Task: estimate the MACE-MPA-0 (machine-learned potential) result for Cu2FeSnSe4 (Fmm2) (-0.8% biaxial strain in the (100) plane).
Answer: mean atomic volume 23 Å³/atom

Q: What does DFT (PBEsol) give for 2H-SiGe?
A: The mean atomic volume is 21 Å³/atom.

Task: estimate the DFT (PBE) result for Na6ZnTl2 (C2/m).
Answer: mean atomic volume 30 Å³/atom

Q: What does revPBE give for Ga2AlN3 (P3m1)?
A: The mean atomic volume is 12 Å³/atom.

Measurements on SnSe2 (P-3m1) find a volume of 25.73 Å³/atom (diffraction).
Task: estimate the DFT-LDA result for 1T-SnSe2 (P-3m1).
Answer: mean atomic volume 25 Å³/atom

Q: What does DFT (PBEsol) give for cubic CrInF4 (P-43m, cubic)?
A: The mean atomic volume is 20 Å³/atom.

In the lab, WMgO4 (P2/c) shows a volume of 10.98 Å³/atom (diffraction).
Task: estimate the DFT (PBEsol) result for orthorhombic WMgO4 (Cmcm, orthorhombic).
Answer: mean atomic volume 13 Å³/atom

Task: estimate the r2SCAN meta-GGA result for trigonal Zr3Hf3C4 (P3m1, trigonal).
Answer: mean atomic volume 15 Å³/atom

Q: What does DFT (PBE) give for half-Heusler AuLiSb ([110] axis strained uniaxially by +3%)?
A: The mean atomic volume is 22 Å³/atom.

As measured, V2O3 (R-3c) has a volume of 9.86 Å³/atom (diffraction).
Q: What does PET-OMat-S (machine-learned potential) give for corundum V2O3 (R-3c) (remark: doubtful: it relaxed to a cell whose proportions differ from the given one's by over 8%)?
A: The mean atomic volume is 11 Å³/atom.

When Nd2O2S (P-3m1) is measured, the volume is 18.31 Å³/atom (diffraction).
Q: What does DFT (PBEsol) give for trigonal Nd2O2S (P-3m1, trigonal)?
A: The mean atomic volume is 17 Å³/atom.

Q: What does r2SCAN meta-GGA give for monoclinic MoTiHf2Si4 (Pm, monoclinic) (+2% biaxial strain parallel to (001))?
A: The mean atomic volume is 16 Å³/atom.

Task: estimate the rigid-ion Morse (force field) result for orthorhombic TiZrO4 (Cmmm, orthorhombic).
Answer: mean atomic volume 12 Å³/atom

In the lab, unstrained InAgO2 (R-3m) shows a volume of 14.63 Å³/atom (diffraction).
Q: What does PET-MAD-S 1.6 (machine-learned potential) give for delafossite InAgO2 (+0.5% biaxial strain parallel to (0001))?
A: The mean atomic volume is 15 Å³/atom.

In experiments on BeSO4 (I-4), the volume is 11.59 Å³/atom (diffraction).
Task: estimate the MACE-MPA-0 (machine-learned potential) result for α-BeSO4.
Answer: mean atomic volume 12 Å³/atom

When Al2Ca (Fd-3m) is measured, the volume is 21.49 Å³/atom (diffraction).
Task: estimate the WC result for C15 Al2Ca (Fd-3m, cubic).
Answer: mean atomic volume 21 Å³/atom

In the lab, In2HgTe4 (I-4) shows a volume of 33.81 Å³/atom (diffraction).
Task: estimate the DFT (PBEsol) result for defect chalcopyrite In2HgTe4.
Answer: mean atomic volume 34 Å³/atom

Task: estimate the PBE+U result for orthorhombic Sn2CaSrO6 (Imm2, orthorhombic).
Answer: mean atomic volume 14 Å³/atom

Task: estimate the DFT-LDA result for monoclinic AlGaIn2O6 (Cm, monoclinic) (+2% biaxial strain parallel to (001)).
Answer: mean atomic volume 12 Å³/atom

Q: What does DFT-LDA give for Re2Cr (P-3m1) (-2.4% biaxial strain in the (10-10) plane)?
A: The mean atomic volume is 13 Å³/atom.

Task: estimate the SevenNet-0 (machine-learned potential) result for cubic LaK3I6 (Fm-3m, cubic).
Answer: mean atomic volume 54 Å³/atom

Q: What does PBEsol+D3 give for tetragonal Sn2LaKO6 (I-42m, tetragonal)?
A: The mean atomic volume is 13 Å³/atom.

Q: What does DFT (PBE) give for trigonal AlGaY2N4 (P3m1, trigonal) (at 3 GPa)?
A: The mean atomic volume is 14 Å³/atom.

Experimentally, unstrained SiO2 (P6222) has a volume of 13.23 Å³/atom (diffraction).
Task: estimate the PBE+D3(BJ) result for hexagonal SiO2 (P6222, hexagonal) (+0.75% biaxial strain parallel to (10-10)).
Answer: mean atomic volume 14 Å³/atom